Cs3(B12H12)I (R-3m): theory against experiment

Volume: calculated: DFT-r2SCAN 14.24 Å³/atom | measured: 14.07 Å³/atom (diffraction)